Simulation summary

r2SCAN meta-GGA run on rock-salt LiBr (space group Fm-3m), +3.6% shear strain between [001] and [110] (remark: without LO-TO splitting) finished: highest phonon wavenumber at q = 0 (without LO–TO splitting) = 160 1/cm [experiment: LiBr (Fm-3m): highest zone-centre phonon = 171 cm⁻¹ (film, 295 K, far-infrared transmission minimum)]
DFT (PBEsol) run on beta-sodium disulfide (space group P6_3/mmc) (remark: doubtful) finished: low-frequency dielectric constant = 7.8
DFT (PBE) run on hexagonal Fe2AsBr (space group P-6m2), P = 15 GPa finished: calculated band gap Eg = 0.00 eV
SevenNet-0 (machine-learned potential) run on AuCu3Sn4 (space group P2/m), -0.8% biaxial strain in the (001) plane finished: average volume per atom = 20.3 Å^3/atom
DFT (PBEsol) run on tetragonal Ta2RuCo (space group P4/mmm) (remark: not the ground state) finished: average volume per atom = 14.7 Å^3/atom
HSEsol run on FePS3 (space group C2/m) (remark: not the ground state) finished: calculated band gap Eg = 2.65 eV
PBE+U run on monoclinic BaFeMn2O6 (space group C2/m) finished: formation energy from the elements = -2.12 eV/atom
DFT (PBE) run on wurtzite CdTe (space group P63mc) finished: average volume per atom = 36.8 Å^3/atom [experiment: CdTe (F-43m): volume = 34.01 Å³/atom (diffraction)]
revPBE run on rhombohedral NaLaS2 (sodium lanthanum sulfide) (space group R-3m), at the lattice parameters of NaLuS2 finished: hole effective mass mh* harmonically averaged over directions = 0.749 m0
PET-OMat-S (machine-learned potential) run on orthorhombic V4Co4N (space group Imm2), uniaxially strained by -2% along [010] finished: strain energy = 2.090 meV per atom, applied uniaxial stress (σ > 0 for tension) = -3.218 GPa
PBE+D4 run on monoclinic CdHgZn3Te5 (space group Cm), uniaxial strain ∥ [001]: +3%, transverse dimensions constant finished: hole effective mass mh* harmonically averaged over directions = 0.096 m0, strain energy = 5.206 meV per atom, applied uniaxial stress (σ > 0 for tension) = 1.763 GPa
PET-MAD-S 1.6+D3(BJ) (machine-learned potential) run on rutile-type zinc difluoride, +2.25% shear deformation between [001] and [100] finished: strain energy = 0.670 meV per atom, shearing stress (τ) = 0.827 GPa
MACE-MPA-0 (machine-learned potential) run on Y4Bi3Sb (space group Pm-3m), +1.5% shear strain between [110] and [001] (remark: without LO-TO splitting) finished: highest phonon wavenumber at q = 0 (without LO–TO splitting) = 149 1/cm
SevenNet-0 (machine-learned potential) run on tetragonal LaYGa2O6 (space group P4/mmm) finished: average volume per atom = 11.6 Å^3/atom
PW91 run on cubic Si4GeC3 (space group P-43m), uniaxially strained by -2% along [111] finished: average volume per atom = 12.9 Å^3/atom
SevenNet-l3i5 (machine-learned potential) run on monoclinic LaTi2ScO6 (space group Cm) finished: formation energy from the elements = -3.03 eV/atom
r2SCAN meta-GGA run on hexagonal MoNbS2Se2 (space group P-6m2) (remark: doubtful: it includes the strain energy of another functional's geometry) finished: formation energy from the elements = -0.97 eV/atom
MACE-MPA-0 (machine-learned potential) run on cubic Ca2NdIn (space group Fm-3m) finished: formation energy from the elements = -0.09 eV/atom
DFT (PBEsol) run on Sc2TlP3 (space group P-6m2), at 5 GPa finished: calculated band gap Eg = 0.00 eV
PET-MAD-S 1.6 (machine-learned potential) run on Al6PAs2Sb3 (space group Pm) finished: K0 = 60 GPa
rSCAN run on rutile tantalum dioxide (space group P4_2/mnm) finished: average volume per atom = 11.7 Å^3/atom [experiment: TaO2 (I41/a): volume = 11.31 Å³/atom (diffraction)]
MACE-MPA-0 (machine-learned potential) run on CoAgSi2 (space group Pmn21) finished: formation energy from the elements = 0.02 eV/atom
MEAM (force field) run on cubic V2Ni (space group Fm-3m), P = 6 GPa (remark: without LO-TO splitting) finished: highest phonon wavenumber at q = 0 (without LO–TO splitting) = 319 1/cm
PBE+U run on monoclinic KNaMnF5 (space group C2/m) finished: magnetization M = 0.50 μB per atom